Simulation summary

1. Ir-Cu-Ni-Al compound IrCu2NiAl4 (Pmm2), at the lattice parameters of IrPt2NiAl4: r2SCAN meta-GGA calculated bandgap 0.00 eV
2. cubic rubidium niobate: PBE0@PBE calculated bandgap 4.01 eV
3. Mg1 S1 Se1 Zn1 (R3m): RPBE calculated bandgap 2.04 eV
4. lead monoselenide (PbSe) (Cmcm): HSE06 hybrid DFT calculated bandgap 1.24 eV [experiment: PbSe (Fm-3m): band gap 0.26 eV (295 K, optical absorption edge)]
5. Ge2 In1 Sb1 Te5 (P3m1), at the lattice parameters of Ge2SbGaTe5: HSE06 hybrid DFT calculated bandgap 0.31 eV
6. NaLi2Sc3N3Cl3 (Cm), +2.4% biaxial strain in the (010) plane: HSE06 hybrid DFT calculated bandgap 4.72 eV
7. cadmium zinc sulfide (Cd2ZnS3) (I-4m2), uniaxial [100] strain of +2%: HSE06@PBE calculated bandgap 2.22 eV
8. hafnium(IV) telluride (HfTe2) (P-3m1), under 4 GPa: DFT-LDA calculated bandgap 0.00 eV
9. titanium platinum silicide (TiPt6Si6) (P6/mmm), under 10 GPa: DFT (PBEsol) calculated bandgap 0.00 eV
10. PbSnSe2 (R-3m): PBEsol0 calculated bandgap 0.80 eV
11. α-germanium(II) selenide, (100)-plane biaxial strain: -1.6%: HSE06@PBE calculated bandgap 0.72 eV [experiment: unstrained GeSe (Pnma): band gap 1.08 eV (indirect)]
12. C1 Ge1 Si1 Sn1 (R3m), (0001)-plane biaxial strain: -1%: DFT (PBE) calculated bandgap 0.00 eV
13. F2 O1 Pb2 (C2/m): rev-vdW-DF2 calculated bandgap 2.87 eV
14. germanium carbide (GeC) (P63/mmc): HSE06@PBE calculated bandgap 1.58 eV
15. h-boron nitride (P63/mmc), +3% uniaxial deformation along [1-100], cell otherwise fixed: rev-vdW-DF2 calculated bandgap 3.33 eV [experiment: unstrained BN (hexagonal, P63/mmc): band gap 6.4 eV (approximate)]
16. Sr2NbAuO6 (Fm-3m): HSEsol calculated bandgap 0.00 eV